First-principles data

rutile CrO2 (P42/mnm) by vdW-DF-cx -> net spin moment 0.67 μB/atom [expt.: saturation moment per atom = 0.67 μB (approximate)]
1T-S2Zr by BLYP (remark: it relaxed far from the starting structure; of the electrons alone, at long wavelengths) -> index of refraction (n) 2.15, double refraction 1.14 [expt.: refractive index = 3.14 (in the basal plane)]
rhombohedral F3Ga (R-3c) by optB88-vdW -> lattice parameter along the a axis 4.911 Å, cell length c 13.290 Å [expt.: a = 5, c = 12.97 Å (VF3 type)]
monoclinic Ba2CuO6Te (C2/m), on the r2SCAN structure by B3LYP -> calculated smallest valence-to-conduction band separation at the same k-point 3.51 eV
MgCu2-type Zn2Zr by optB86b-vdW -> m_spin(Zr) 0.50 μ_B
tetragonal Mo2N by PBE+D3 -> formation energy per atom -0.34 eV/atom [expt.: formation enthalpy = -81.89 kJ/mol (powder, 298 K, combustion calorimetry)]
cubic GaPd2Zr (Fm-3m) by r2SCAN+D4 -> lattice parameter along the a axis 6.395 Å [expt.: a = 6.375 Å (polycrystal, powder XRD)]
triclinic B2Fe2O5 (P-1) by rev-vdW-DF2 -> average volume per atom 9.7 Å3/atom